Simulation summary

Compound; Symmetry; Case; Theory; Remark; Result; measured
chalcopyrite AgInS2; -; substitutional Al impurity at the In site (AlIn), 1-in-8 replacement; r2SCAN; -; substitution energy E_sub -1.29 eV; -
Ge2PtRh; Pmn2_1; substitutional Ru impurity at the Rh site (RuRh), 1-in-8 replacement; r2SCAN; -; substitution energy E_sub 0.68 eV; -
CoRuTaTi; Pmmm; substitutional Mn impurity at the Co site (MnCo), 1-in-8 replacement; r2SCAN; -; "lattice constant a 3.071 Å; lattice parameter b 4.343 Å; unit-cell parameter c 4.380 Å; average distance from the dopant site to its 8 nearest neighbors 2.650 Å; ΔV/V (per-atom volumes) -0.178 %"; -
Mn3Pd4Zn; I4/mmm; substitutional Ga impurity at the Zn site (GaZn), 1-in-4 replacement; PBEsol+DMFT; -; "highest long-lived on-site d-electron moment in the paramagnetic (PM) phase 4.008 μ_B; maximum equal-time d-shell moment 4.088 μ_B"; -
Co3Ti(0001) surface; R-3m; film thickness 6.1 Å; r2SCAN; doubtful; E_vac − EF 4.98 eV; -
BaInP; Pnma; -; PBEsol; -; average volume per atom 29.1 Å³/atom; -
Cd4NaP3(11-20) surface; R-3m; film thickness 8.6 Å; sX-LDA; -; theoretical energy band gap 0.67 eV; Cd4NaP3 (R-3m): band gap 1.0 eV (nanostructure, diffuse reflectance)
CrKSeTe; R3m; neutral missing Se atom (VSe), 28-atom simulation cell; PBEsol; -; "total magnetic moment per cell 23 μ_B; highest spin moment of any atom 3.308 μ_B"; -
BrCl3CoCu; P1; -; LDA; -; "density of states within about 0.4 eV of the Fermi energy 0.724 states/eV per atom; spin polarization near the Fermi level -41.79 %; highest spin moment of any atom 2.471 μ_B"; -
S7SeSn2Zr2; Pm; -; r²SCAN+D3(BJ); -; ΔHf -1.15 eV per atom; -
Mo2Nb2S7Se; P3m1; neutral missing S atom (VS) (site 7 of 7), 36-atom simulation cell; r²SCAN+D3(BJ); -; density of states within about 0.4 eV of the Fermi energy 0.352 states/eV per atom; -
TaV2; P63/mmc; neutral V vacancy (6-fold site), 36-atom cell, Ta-rich; HSE06; doubtful: it includes the strain energy of another functional's geometry; E_form 2.95 eV; -
D019 Ir3W(10-11) surface; P6_3/mmc; film thickness 6.4 Å; HSE06; doubtful: it includes the strain energy of another functional's geometry; specific surface energy 3.62 J m⁻²; -
As2IrLa(11-20) surface; R-3m; film thickness 8.1 Å; r2SCAN; -; E_vac − EF 3.84 eV; -
Au2GaZr(1 1 0) surface; Fm-3m; film thickness 11.6 Å; r2SCAN; -; "mean NN distance 2.791 Å; slab thickness d between the centres of the outermost atoms 9.928 Å; minimum nearest-neighbour distance 2.687 Å"; -
HfS3SeSn(1 1 0) surface; Imm2; film thickness 5.2 Å; HSE06; -; theoretical energy band gap 1.99 eV; -
CGaTi2 MAX phase; -; -; r2SCAN; -; "lattice constant a 3.068 Å; unit-cell parameter c 13.36 Å"; a = 3.07, c = 13.52 Å (MAX phase)
GeLaPtSi; Amm2; -; HSE06; -; bulk modulus K 119 GPa; -
Cu4MnS5(1 0 0) surface; I-4; film thickness 12.1 Å; vdW-DF2; -; E_vac − EF 5.71 eV; -
Ir7Nb; Fm-3m; neutral missing Ir atom (VIr) (next to 12 Ir), 32-atom simulation cell; HISS; -; density of states within about 0.4 eV of the Fermi energy 0.487 states/eV per atom; -
Al5Co6Nb; Cmmm; -; PBEsol; -; ΔHf -0.54 eV per atom; -
Al9Cu4Pt2; R3; neutral missing Al atom (VAl) (site 5 of 5), 30-atom simulation cell; r2SCAN; -; density of states within about 0.4 eV of the Fermi energy 0.189 states/eV per atom; -
FeMn5Ni4; P4/m; neutral Mn on the Ni site (MnNi), 30-atom simulation cell; r2SCAN; doubtful: the cells may differ in a second way, such as a distortion that only some of them made, so their differences needn't come from the stated change; "density of states within about 0.4 eV of the Fermi energy 0.332 states/eV per atom; spin polarization near the Fermi level -5.66 %"; -
YZn4Ga2; Cmmm; -; PBEsol; -; density of states within about 0.2 eV of the Fermi energy 0.285 states/eV per atom; -
Pt4SSe6Te; P1; substitutional N impurity at the S site (NS), 1-in-4 replacement; r²SCAN+rVV10; -; substitution energy E_sub 3.70 eV; -
BiGaPt5; P4/mmm; substitutional As impurity at the Bi site (AsBi), 1-in-4 replacement; HSEsol; -; density of states within about 0.4 eV of the Fermi energy 0.182 states/eV per atom; -
BrHOSr(11-20) surface; P6_3mc; film thickness 6.2 Å; HSE06; -; valence band maximum below the vacuum level 6.91 eV; -
GaInSSe; P3m1; ultrathin sheet, 1L; PBEsol+D3(BJ); -; hole effective mass mh* harmonically averaged over directions 0.284 mₑ; -
B2 MnNi; Pm-3m; substitutional W impurity at the Mn site (WMn), x_W = 6.25%; PBEsol+DMFT; -; "highest long-lived on-site d-electron moment in the paramagnetic (PM) phase 3.679 μ_B; maximum equal-time d-shell moment 3.804 μ_B"; -
CoO6PtSr3; R-3c; substitutional Al impurity at the Co site (AlCo), 1-in-4 replacement; r2SCAN; -; "total magnetic moment per cell 8 μ_B; highest spin moment of any atom 2.431 μ_B"; -
MnTe4Zn3; P-42m; -; PBEsol+DMFT; -; "highest long-lived on-site d-electron moment in the paramagnetic (PM) phase 4.769 μ_B; maximum equal-time d-shell moment 4.794 μ_B"; -
Rh2Sn(1 1 0) surface; Pnma; film thickness 6.7 Å; HSE12; -; theoretical energy band gap 0.00 eV; -